{"formula": "intermetallic Cu5Au5Sn2", "sg": "P2", "case": "at 10 GPa", "xc": "r2SCAN meta-GGA", "V/N [A^3/atom]": 14.9}
{"formula": "foordite SnNb2O6", "case": "+3% biaxial strain parallel to (001)", "xc": "PET-MAD-S 1.6 (machine-learned potential)", "V/N [A^3/atom]": 13.5, "measured": "unstrained SnNb2O6 (C2/c): volume = 12.87 Å³/atom (diffraction)"}
{"formula": "LaZrAgN (lanthanum zirconium silver nitride)", "sg": "Cmcm", "case": "-2% biaxial strain parallel to (100)", "xc": "PET-MAD-S 1.6 (machine-learned potential)", "V/N [A^3/atom]": 19.3}
{"formula": "Ba3 Ca1 O9 Si2", "sg": "P-3m1", "xc": "MACE-MPA-0 (machine-learned potential)", "V/N [A^3/atom]": 13.1}
{"formula": "Cr2 K1 O8 Rb1 Sr1", "sg": "R3m", "xc": "r2SCAN+rVV10", "V/N [A^3/atom]": 15.1}
{"formula": "intermetallic Nb6Au7", "sg": "R-3m", "xc": "r2SCAN meta-GGA", "V/N [A^3/atom]": 17.9}
{"formula": "intermetallic Ta9Cu", "sg": "Cmmm", "xc": "GAM", "V/N [A^3/atom]": 17.9}
{"formula": "ordered Mg0.5Cd0.5S", "sg": "P4/mmm", "xc": "r2SCAN0", "V/N [A^3/atom]": 19.0}
{"formula": "intermetallic AuAgCu2In2", "sg": "P3m1", "xc": "r2SCAN meta-GGA", "V/N [A^3/atom]": 16.9}
{"formula": "YLuSi2 (yttrium lutetium silicide)", "sg": "Amm2", "xc": "HSEsol", "V/N [A^3/atom]": 20.4}
{"formula": "intermetallic Pt5Cu", "sg": "P-62m", "xc": "DFT (PBEsol)", "V/N [A^3/atom]": 14.6}
{"formula": "CaPd2GeSi", "sg": "P4/nmm", "xc": "DFT (PBEsol)", "V/N [A^3/atom]": 17.8}